Calculated properties

Mg at the Ca position in orthorhombic CaTl2O4 (Cmcm) (1/6 substitution) was studied in HSE06, where its calculated largest gap near E_F equals 0.994 eV and its calculated gap between the highest occupied and lowest unoccupied levels equals 0.994 eV.

Within HSE06, rhombohedral InAlO3 (R3) is found to have a calculated largest gap near E_F of 4.289 eV and a calculated gap between the highest occupied and lowest unoccupied levels of 4.289 eV.

Within M06-SX, cubic strontium iron niobate (Fm-3m) (remark: not the ground state) is found to have a calculated largest gap near E_F of 3.450 eV, a calculated gap between the highest occupied and lowest unoccupied levels of 3.450 eV and a maximum atom-resolved spin moment of 4.300 Bohr magnetons. Experiment gives it a band gap of 2.06 eV (cubic double perovskite).

Sr substituting for Mn in CsMnCl3 (Pm-3m) (1 in 8) was studied in DD-PBE0, where its calculated largest gap near E_F equals 5.868 eV, its calculated gap between the highest occupied and lowest unoccupied levels equals 5.868 eV, its net magnetic moment of the simulation cell (spin only) equals 5 Bohr magnetons and its maximum atom-resolved spin moment equals 4.548 Bohr magnetons.

Within B3PW91, orthorhombic SrBi2S4 (Cmcm) is found to have a calculated largest gap near E_F of 2.011 eV and a calculated gap between the highest occupied and lowest unoccupied levels of 2.011 eV.

Within HSE06, monoclinic ordered Sc0.25In0.125Al0.625N (Pm) is found to have a calculated largest gap near E_F of 4.111 eV and a calculated gap between the highest occupied and lowest unoccupied levels of 4.111 eV.

A neutral Sn-on-Si antisite (4-fold site) in rhombohedral ordered Sn1.5Ge0.5SiN4 (R3m) (simulation box of 28 atoms) was studied in PBE0, where its calculated largest gap near E_F equals 3.165 eV and its calculated gap between the highest occupied and lowest unoccupied levels equals 3.165 eV.

CaSiF6 (Fm-3m) was studied in HSE06, where its calculated largest gap near E_F equals 9.716 eV and its calculated gap between the highest occupied and lowest unoccupied levels equals 9.716 eV.

Ge at the Al position in cubic aluminium fluoride (1/16 substitution) was studied in TM, where its calculated largest gap near E_F equals 4.247 eV and its calculated gap between the highest occupied and lowest unoccupied levels equals 0.689 eV. In experiments on undoped AlF3 (R-3c), the band gap is 11.0 eV (approximate value).

Within PBEsol+SOC, Au substituting for Mg (site 2 of 2) in β-MgMoO4 (C2/m) (1 in 4) (remark: doubtful) is found to have a calculated largest gap near E_F of 1.611 eV. Experimentally, MgMoO4 (C2/m) has an optical gap of 4.97 eV (the energy at which the edge's Urbach tails converge, from 100 to 500 K, by optical absorption, on a single crystal).

rhombohedral BiAlO3 (R3c) was studied in B3PW91, where its calculated largest gap near E_F equals 4.569 eV and its calculated gap between the highest occupied and lowest unoccupied levels equals 4.569 eV.

Ca at the Na position in cubic NaAg3HfS4 (P-43m) (1/4 substitution) was studied in MGGAC, where its calculated largest gap near E_F equals 2.012 eV and its calculated gap between the highest occupied and lowest unoccupied levels equals 0.000 eV.

P at the vanadium position in m-lanthanum vanadate (doped with 25% phosphorus) was studied in TASK, where its calculated largest gap near E_F equals 4.280 eV and its calculated gap between the highest occupied and lowest unoccupied levels equals 4.280 eV. Experiment gives undoped LaVO4 (monoclinic monazite, P21/c) a band gap of 3.5 eV (powder).

Within HSE06, Mn at the Mg position (3-fold site) in low-pressure magnesium boron nitride (1/24 substitution) (remark: doubtful) is found to have a calculated largest gap near E_F of 1.230 eV.

Within DD-RSH-CAM, triclinic Na2MgH4Se2O10 (P-1) is found to have a calculated largest gap near E_F of 9.066 eV and a calculated gap between the highest occupied and lowest unoccupied levels of 9.066 eV.

Within HISS, Si at the In position in trigonal ordered In0.5Al0.5B2N3 (P3m1) (1/4 substitution) is found to have a calculated largest gap near E_F of 1.814 eV, a calculated gap between the highest occupied and lowest unoccupied levels of 1.814 eV, a net magnetic moment of the simulation cell (spin only) of 1 Bohr magnetons and a maximum atom-resolved spin moment of 0.239 Bohr magnetons.

Within HSE12, Cd8S7Se (P3m1) is found to have a calculated largest gap near E_F of 2.109 eV and a calculated gap between the highest occupied and lowest unoccupied levels of 2.109 eV.

Within r²SCAN, Co at the Ge position in tetragonal germania (1/8 substitution) is found to have a calculated largest gap near E_F of 0.501 eV and a calculated gap between the highest occupied and lowest unoccupied levels of 0.482 eV. Experiment gives undoped GeO2 (rutile, P42/mnm) a band gap of 4.68 eV (10 K, optical absorption).

trigonal vanadium(III) chloride (P-31m) was studied in B3LYP (remark: doubtful), where its calculated largest gap near E_F equals 2.714 eV. In the lab, VCl3 (R-3) shows a band gap of 2.08 eV (film, 1 layer, 4.3 K, scanning tunnelling spectroscopy).

Within HSE06, a neutral missing Mo atom in trigonal CsFeMo2O8 (P-3) (simulation box of 36 atoms) (remark: not the ground state) is found to have a calculated largest gap near E_F of 2.871 eV, a calculated gap between the highest occupied and lowest unoccupied levels of 2.871 eV, a net magnetic moment of the simulation cell (spin only) of 15 Bohr magnetons and a maximum atom-resolved spin moment of 4.169 Bohr magnetons.

A sheet of W2SeTe3 was studied in HSE06, where its calculated largest gap near E_F equals 1.594 eV and its calculated gap between the highest occupied and lowest unoccupied levels equals 1.594 eV.

Within SCAN0, orthorhombic ordered Cd0.5Hg0.5S0.25Te0.75 (Pmm2) is found to have a calculated largest gap near E_F of 1.189 eV and a calculated gap between the highest occupied and lowest unoccupied levels of 1.189 eV.

Sn at the Fe position in monoclinic magnesium ferrite (P2/m) (1/8 substitution) was studied in HSE06, where its calculated largest gap near E_F equals 1.328 eV, its calculated gap between the highest occupied and lowest unoccupied levels equals 0.801 eV, its net magnetic moment of the simulation cell (spin only) equals 4 Bohr magnetons and its maximum atom-resolved spin moment equals 3.865 Bohr magnetons.

Within r²SCAN, triclinic SrBiNO5 (P1) is found to have a calculated largest gap near E_F of 2.365 eV and a calculated gap between the highest occupied and lowest unoccupied levels of 2.365 eV.